Relaxed structures from a DFT study of Pt on Mo's site in MoS2 (P63/mmc)

They can include metastable forms and reference structures, such as a clean host or a free molecule. Learned potentials proposed many of the starting structures, and made any amorphous part.

A periodic cell (Mo17PtS36), relaxed in r2SCAN+rVV10 with forces of up to 0.14 eV/Å left:
54
Lattice="9.5196 0 0 4.7598 8.2442 0 0 0 12.4361" pbc="T T T"
S 9.502 3.882 1.479
S 4.767 6.332 1.542
S 11.109 6.437 1.541
S 7.933 6.46 1.52
S 1.619 0.843 1.556
S 4.778 0.921 1.559
S 8.014 0.865 1.58
S 3.127 3.616 1.573
S 6.357 3.648 1.567
Mo 3.152 1.745 3.111
Mo 6.363 1.785 3.107
Pt 9.141 2.231 3.099
Mo 4.742 4.528 3.109
Mo 11.07 4.618 3.107
Mo 7.942 4.695 3.105
Mo 6.328 7.24 3.111
Mo 12.728 7.219 3.106
Mo 9.52 7.348 3.108
S 8.022 0.866 4.629
S 3.127 3.616 4.644
S 6.36 3.648 4.647
S 1.636 0.83 4.678
S 4.783 0.919 4.659
S 9.501 3.877 4.729
S 4.766 6.331 4.674
S 11.111 6.437 4.675
S 7.936 6.455 4.695
S 3.179 1.823 7.772
S 6.353 1.823 7.773
S 9.527 1.827 7.775
S 4.765 4.569 7.775
S 7.936 4.575 7.776
S 11.114 4.574 7.775
S 6.352 7.323 7.774
S 9.526 7.323 7.775
S 12.701 7.322 7.774
Mo 1.599 0.913 9.328
Mo 4.77 0.914 9.327
Mo 7.946 0.914 9.328
Mo 3.184 3.658 9.328
Mo 6.357 3.659 9.327
Mo 9.53 3.663 9.327
Mo 4.772 6.407 9.327
Mo 7.942 6.412 9.328
Mo 11.118 6.411 9.326
S 3.179 1.822 10.884
S 6.353 1.823 10.882
S 9.527 1.827 10.881
S 4.766 4.569 10.881
S 7.936 4.575 10.878
S 11.114 4.575 10.879
S 6.352 7.322 10.882
S 9.527 7.322 10.88
S 12.701 7.32 10.879

A periodic cell (Mo17PtS36, charge +2), relaxed in HSE06 with forces of up to 0.19 eV/Å left:
54
Lattice="9.5196 0 0 4.7598 8.2442 0 0 0 12.4361" pbc="T T T"
S 9.514 3.836 1.523
S 7.927 6.447 1.534
S 11.102 6.446 1.547
S 1.507 0.893 1.646
S 4.759 0.918 1.566
S 8.033 0.901 1.643
S 3.148 3.629 1.579
S 6.371 3.637 1.578
S 4.755 6.317 1.55
Mo 3.18 1.795 3.114
Mo 6.341 1.802 3.11
Pt 9.519 2.097 3.109
Mo 4.755 4.524 3.11
Mo 11.086 4.636 3.107
Mo 7.938 4.663 3.108
Mo 6.304 7.188 3.112
Mo 12.724 7.206 3.108
Mo 9.509 7.35 3.109
S 1.512 0.888 4.588
S 8.03 0.899 4.576
S 3.147 3.634 4.642
S 6.374 3.637 4.64
S 4.763 0.915 4.656
S 9.513 3.836 4.689
S 4.752 6.315 4.668
S 7.931 6.444 4.685
S 11.103 6.445 4.667
S 3.171 1.825 7.793
S 6.348 1.825 7.791
S 9.52 1.831 7.795
S 4.759 4.572 7.795
S 7.932 4.578 7.793
S 11.108 4.578 7.793
S 6.346 7.328 7.793
S 9.521 7.327 7.794
S 12.694 7.324 7.793
Mo 1.59 0.917 9.327
Mo 4.764 0.916 9.325
Mo 7.938 0.916 9.325
Mo 3.177 3.662 9.326
Mo 6.352 3.661 9.325
Mo 9.524 3.667 9.325
Mo 4.766 6.411 9.326
Mo 7.938 6.414 9.325
Mo 11.111 6.414 9.326
S 3.173 1.827 10.861
S 6.349 1.825 10.859
S 9.518 1.831 10.856
S 4.76 4.571 10.857
S 7.933 4.578 10.856
S 11.105 4.578 10.858
S 6.347 7.325 10.86
S 9.521 7.326 10.858
S 12.695 7.325 10.858

A periodic cell (Mo17PtS36, net moment 2 μB), relaxed in HSE06:
54
Lattice="9.5196 0 0 4.7598 8.2442 0 0 0 12.4361" pbc="T T T"
S 1.77 0.824 1.453
S 4.765 0.887 1.532
S 7.764 0.855 1.452
S 3.141 3.695 1.617
S 6.373 3.707 1.619
S 7.987 6.35 1.577
S 4.766 6.401 1.558
S 11.061 6.353 1.585
S 9.508 3.557 1.784
Pt 9.526 1.324 2.854
Mo 3.242 1.831 3.082
Mo 6.27 1.845 3.082
Mo 4.753 4.601 3.122
Mo 6.418 7.31 3.062
Mo 9.522 7.325 3.126
Mo 12.636 7.321 3.066
Mo 7.926 4.636 3.227
Mo 11.093 4.626 3.216
S 1.608 0.954 4.54
S 7.935 0.989 4.529
S 4.763 6.463 4.608
S 4.763 0.91 4.66
S 3.185 3.659 4.666
S 6.322 3.666 4.673
S 7.925 6.49 4.694
S 11.128 6.484 4.681
S 9.506 3.903 4.84
S 3.172 1.841 7.788
S 6.348 1.841 7.788
S 9.521 1.841 7.789
S 4.76 4.593 7.786
S 7.931 4.591 7.788
S 11.108 4.591 7.787
S 6.345 7.341 7.789
S 9.521 7.339 7.788
S 12.694 7.341 7.788
Mo 1.591 0.93 9.325
Mo 4.764 0.93 9.321
Mo 7.938 0.93 9.325
Mo 3.178 3.679 9.321
Mo 6.35 3.679 9.322
Mo 9.524 3.678 9.319
Mo 4.764 6.426 9.322
Mo 7.937 6.424 9.32
Mo 11.111 6.425 9.321
S 3.177 1.845 10.854
S 6.345 1.845 10.854
S 9.521 1.845 10.859
S 4.76 4.59 10.856
S 7.935 4.589 10.855
S 11.105 4.589 10.855
S 6.348 7.334 10.854
S 9.521 7.336 10.854
S 12.693 7.336 10.855

A periodic cell (Mo17PtS36), relaxed in DD-RSH-CAM:
54
Lattice="9.5196 0 0 4.7598 8.2442 0 0 0 12.4361" pbc="T T T"
S 1.847 0.747 1.4
S 7.856 0.94 1.508
S 4.807 0.905 1.552
S 3.082 3.671 1.618
S 6.297 3.726 1.603
S 8.006 6.325 1.574
S 4.742 6.401 1.565
S 11.093 6.376 1.595
S 9.464 3.576 1.772
Pt 9.691 1.349 2.869
Mo 3.196 1.779 3.079
Mo 6.281 1.919 3.101
Mo 4.702 4.595 3.124
Mo 6.443 7.28 3.054
Mo 9.543 7.321 3.123
Mo 12.66 7.36 3.08
Mo 7.844 4.607 3.214
Mo 11.023 4.618 3.212
S 8.028 1.086 4.503
S 1.685 0.845 4.586
S 4.778 0.918 4.645
S 4.756 6.464 4.605
S 3.119 3.634 4.659
S 6.251 3.695 4.694
S 7.937 6.459 4.688
S 11.142 6.489 4.669
S 9.47 3.898 4.824
S 3.171 1.84 7.788
S 6.346 1.842 7.788
S 9.519 1.84 7.789
S 4.754 4.593 7.786
S 7.928 4.59 7.788
S 11.104 4.592 7.785
S 6.343 7.338 7.79
S 9.52 7.338 7.787
S 12.69 7.341 7.787
Mo 1.589 0.929 9.325
Mo 4.763 0.929 9.321
Mo 7.936 0.931 9.323
Mo 3.172 3.679 9.32
Mo 6.345 3.679 9.321
Mo 9.521 3.678 9.318
Mo 4.759 6.426 9.321
Mo 7.935 6.423 9.32
Mo 11.108 6.425 9.321
S 3.175 1.845 10.853
S 6.343 1.844 10.854
S 9.519 1.843 10.857
S 4.754 4.59 10.855
S 7.932 4.587 10.854
S 11.101 4.589 10.855
S 6.345 7.331 10.852
S 9.518 7.336 10.854
S 12.689 7.338 10.856

A periodic cell (Mo17PtS36, charge -1, net moment 1 μB), relaxed in DD-RSH-CAM with forces of up to 0.12 eV/Å left:
54
Lattice="9.5196 0 0 4.7598 8.2442 0 0 0 12.4361" pbc="T T T"
S 1.807 0.808 1.441
S 4.784 0.89 1.525
S 7.779 0.894 1.481
S 3.13 3.694 1.617
S 6.34 3.727 1.611
S 7.997 6.337 1.58
S 4.76 6.418 1.568
S 11.07 6.357 1.591
S 9.498 3.529 1.799
Pt 9.574 1.273 2.876
Mo 3.257 1.826 3.081
Mo 6.244 1.89 3.092
Mo 4.737 4.612 3.123
Mo 6.444 7.305 3.064
Mo 9.53 7.322 3.126
Mo 12.628 7.334 3.076
Mo 7.885 4.614 3.219
Mo 11.074 4.617 3.21
S 7.951 1.031 4.515
S 1.649 0.928 4.554
S 4.763 6.477 4.607
S 4.77 0.908 4.674
S 3.171 3.657 4.658
S 6.288 3.692 4.681
S 7.935 6.47 4.69
S 11.124 6.473 4.677
S 9.493 3.86 4.827
S 3.172 1.843 7.786
S 6.348 1.844 7.786
S 9.52 1.842 7.786
S 4.758 4.595 7.783
S 7.932 4.591 7.783
S 11.106 4.591 7.782
S 6.344 7.341 7.787
S 9.521 7.34 7.784
S 12.693 7.343 7.785
Mo 1.59 0.93 9.323
Mo 4.764 0.931 9.319
Mo 7.937 0.932 9.322
Mo 3.175 3.68 9.319
Mo 6.349 3.681 9.319
Mo 9.523 3.679 9.316
Mo 4.762 6.427 9.32
Mo 7.937 6.424 9.318
Mo 11.11 6.425 9.319
S 3.176 1.846 10.853
S 6.345 1.846 10.853
S 9.52 1.845 10.857
S 4.758 4.592 10.854
S 7.935 4.589 10.854
S 11.103 4.589 10.854
S 6.348 7.335 10.853
S 9.52 7.336 10.852
S 12.691 7.338 10.854

A periodic cell (Mo17PtS36, charge -2), relaxed in DD-RSH-CAM:
54
Lattice="9.5196 0 0 4.7598 8.2442 0 0 0 12.4361" pbc="T T T"
S 1.787 0.842 1.46
S 4.766 0.888 1.499
S 7.74 0.866 1.46
S 3.156 3.707 1.602
S 6.352 3.725 1.6
S 7.993 6.337 1.579
S 11.054 6.339 1.578
S 4.77 6.423 1.563
S 9.509 3.487 1.817
Pt 9.52 1.229 2.872
Mo 3.288 1.862 3.078
Mo 6.221 1.881 3.078
Mo 4.749 4.616 3.114
Mo 6.445 7.311 3.063
Mo 9.522 7.322 3.118
Mo 12.605 7.311 3.064
Mo 7.896 4.608 3.207
Mo 11.117 4.608 3.196
S 1.622 0.979 4.52
S 7.908 1.001 4.511
S 4.764 6.479 4.6
S 4.766 0.905 4.683
S 3.196 3.674 4.655
S 6.3 3.685 4.665
S 7.936 6.463 4.679
S 11.112 6.455 4.673
S 9.503 3.819 4.817
S 3.174 1.843 7.771
S 6.348 1.844 7.772
S 9.52 1.842 7.769
S 4.76 4.597 7.766
S 7.935 4.59 7.764
S 11.106 4.59 7.763
S 6.345 7.341 7.771
S 9.522 7.34 7.767
S 12.694 7.343 7.77
Mo 1.591 0.931 9.309
Mo 4.765 0.93 9.307
Mo 7.939 0.931 9.309
Mo 3.176 3.681 9.305
Mo 6.351 3.681 9.305
Mo 9.524 3.679 9.302
Mo 4.764 6.428 9.306
Mo 7.938 6.423 9.303
Mo 11.111 6.423 9.303
S 3.176 1.847 10.841
S 6.347 1.847 10.842
S 9.522 1.845 10.845
S 4.76 4.592 10.842
S 7.936 4.588 10.841
S 11.104 4.589 10.841
S 6.35 7.336 10.84
S 9.521 7.335 10.839
S 12.691 7.337 10.842

A periodic cell (Mo17PtS36, charge +1, net moment 1 μB), relaxed in DD-RSH-CAM:
54
Lattice="9.5196 0 0 4.7598 8.2442 0 0 0 12.4361" pbc="T T T"
S 1.801 0.765 1.409
S 4.779 0.897 1.544
S 7.825 0.891 1.469
S 4.749 6.378 1.543
S 3.099 3.671 1.609
S 6.336 3.704 1.602
S 7.992 6.341 1.561
S 11.079 6.368 1.582
S 9.482 3.602 1.745
Pt 9.629 1.385 2.841
Mo 6.409 7.28 3.046
Mo 3.184 1.79 3.075
Mo 6.287 1.867 3.084
Mo 4.721 4.58 3.114
Mo 9.529 7.325 3.116
Mo 12.664 7.336 3.061
Mo 7.89 4.631 3.216
Mo 11.043 4.619 3.209
S 7.987 1.027 4.515
S 1.638 0.875 4.566
S 4.764 0.914 4.634
S 4.754 6.443 4.604
S 3.137 3.64 4.663
S 6.29 3.668 4.679
S 7.925 6.479 4.686
S 11.141 6.494 4.661
S 9.488 3.934 4.832
S 3.174 1.839 7.781
S 6.349 1.841 7.781
S 9.523 1.841 7.784
S 4.76 4.592 7.781
S 7.932 4.59 7.783
S 11.109 4.592 7.78
S 6.347 7.339 7.783
S 9.523 7.338 7.782
S 12.695 7.341 7.782
Mo 1.593 0.929 9.318
Mo 4.766 0.929 9.313
Mo 7.94 0.931 9.317
Mo 3.178 3.678 9.312
Mo 6.351 3.678 9.314
Mo 9.526 3.679 9.312
Mo 4.765 6.426 9.314
Mo 7.939 6.424 9.313
Mo 11.113 6.426 9.314
S 3.179 1.844 10.845
S 6.346 1.844 10.846
S 9.523 1.844 10.849
S 4.759 4.589 10.846
S 7.935 4.588 10.846
S 11.106 4.589 10.846
S 6.349 7.332 10.845
S 9.522 7.336 10.846
S 12.693 7.336 10.847

A periodic cell (Mo17PtS36, charge +2), relaxed in DD-RSH-CAM with forces of up to 0.21 eV/Å left:
54
Lattice="9.5196 0 0 4.7598 8.2442 0 0 0 12.4361" pbc="T T T"
S 9.514 3.842 1.522
S 7.928 6.447 1.533
S 11.101 6.447 1.547
S 1.512 0.891 1.646
S 4.759 0.917 1.566
S 8.029 0.899 1.641
S 3.148 3.629 1.578
S 6.371 3.637 1.577
S 4.756 6.318 1.551
Mo 3.179 1.795 3.114
Mo 6.34 1.803 3.11
Pt 9.514 2.098 3.108
Mo 4.755 4.524 3.11
Mo 11.088 4.636 3.106
Mo 7.935 4.665 3.108
Mo 6.305 7.188 3.113
Mo 12.723 7.206 3.107
Mo 9.508 7.349 3.108
S 1.518 0.883 4.592
S 8.025 0.895 4.577
S 3.147 3.634 4.642
S 6.374 3.638 4.64
S 4.763 0.915 4.656
S 9.513 3.841 4.688
S 4.752 6.316 4.667
S 7.933 6.443 4.687
S 11.102 6.446 4.667
S 3.17 1.824 7.794
S 6.347 1.824 7.791
S 9.52 1.831 7.796
S 4.759 4.571 7.796
S 7.932 4.577 7.794
S 11.107 4.578 7.794
S 6.347 7.329 7.794
S 9.521 7.327 7.795
S 12.694 7.323 7.794
Mo 1.591 0.917 9.328
Mo 4.764 0.916 9.325
Mo 7.938 0.916 9.325
Mo 3.177 3.662 9.326
Mo 6.353 3.661 9.325
Mo 9.524 3.667 9.325
Mo 4.766 6.412 9.326
Mo 7.938 6.415 9.325
Mo 11.111 6.415 9.326
S 3.174 1.827 10.86
S 6.349 1.824 10.858
S 9.518 1.831 10.855
S 4.76 4.571 10.855
S 7.933 4.578 10.855
S 11.105 4.577 10.857
S 6.347 7.325 10.859
S 9.52 7.326 10.857
S 12.695 7.325 10.857

A periodic cell (Mo17PtS36, net moment 2 μB), relaxed in DD-RSH-CAM with forces of up to 0.10 eV/Å left:
54
Lattice="9.5196 0 0 4.7598 8.2442 0 0 0 12.4361" pbc="T T T"
S 1.772 0.823 1.454
S 4.765 0.886 1.532
S 7.762 0.855 1.451
S 3.141 3.695 1.617
S 6.374 3.708 1.619
S 4.767 6.401 1.558
S 7.987 6.351 1.577
S 11.062 6.354 1.585
S 9.507 3.565 1.778
Pt 9.526 1.327 2.855
Mo 3.241 1.831 3.082
Mo 6.269 1.845 3.082
Mo 4.753 4.6 3.122
Mo 6.417 7.308 3.063
Mo 9.522 7.325 3.126
Mo 12.637 7.32 3.067
Mo 7.926 4.636 3.227
Mo 11.092 4.626 3.216
S 1.612 0.952 4.542
S 7.933 0.989 4.531
S 4.764 6.463 4.609
S 4.764 0.909 4.661
S 3.184 3.659 4.666
S 6.322 3.666 4.673
S 7.926 6.489 4.694
S 11.128 6.484 4.68
S 9.506 3.902 4.841
S 3.172 1.841 7.788
S 6.348 1.841 7.788
S 9.52 1.841 7.79
S 4.76 4.593 7.786
S 7.931 4.59 7.788
S 11.108 4.591 7.787
S 6.345 7.341 7.789
S 9.521 7.339 7.788
S 12.694 7.341 7.788
Mo 1.591 0.93 9.325
Mo 4.764 0.93 9.321
Mo 7.938 0.93 9.325
Mo 3.178 3.679 9.321
Mo 6.35 3.679 9.321
Mo 9.524 3.678 9.319
Mo 4.764 6.426 9.322
Mo 7.937 6.424 9.32
Mo 11.111 6.424 9.321
S 3.177 1.845 10.854
S 6.345 1.844 10.854
S 9.521 1.844 10.858
S 4.76 4.59 10.855
S 7.935 4.588 10.855
S 11.105 4.589 10.855
S 6.348 7.334 10.854
S 9.52 7.336 10.853
S 12.692 7.335 10.855
